BaPtIrGa₂ in I4̄m2 by GGA-PBEsol → volume 20.4 Å³ per atom
Cd₇S₅SeTe in R3m, at 3 GPa by r²SCAN → lattice constant a 3.890 Å, lattice constant c 67.28 Å, density 6.520 g/cm³, mean distance to the nearest neighbour 2.731 Å, shortest distance from Cd to its first shell of neighbours 2.699 Å, longest distance from Cd to its first shell of neighbours 2.957 Å
Sc₂NO in R3̄m by BEEF-vdW (remark: doubtful: it includes the strain energy of another functional's geometry) → energy of formation -2.52 eV per atom
orthorhombic lanthanum tantalate, -3% uniaxial strain along [100] by GGA-PBEsol → volume 13.4 Å³ per atom [experimental value: unstrained LaTaO4 (Cmc21): volume 13.70 Å³/atom (diffraction)]
Li₃NpS₄ in Fmmm by N12 (remark: doubtful: it includes the strain energy of another functional's geometry) → energy of formation -1.16 eV per atom
Ru₄Co in Immm by PET-OMat-S (machine-learned potential) → volume 13.2 Å³ per atom
Ti4AlGeC2 in P-6m2 by GGA-PBEsol → bulk modulus 156 GPa
L21 TiFe₂Si, on the lattice of TiFe2Ge by LDA → net moment 0.00 μB per atom